Computed values

formula  system  experimental value  functional  calculated band gap E_g [eV]
monoclinic Cu₂SiS₃  +5.4% shear strain between [010] and [100]  unstrained Cu2SiS3 (Cc): band gap 2.56 eV (powder)  ωB97X  7.46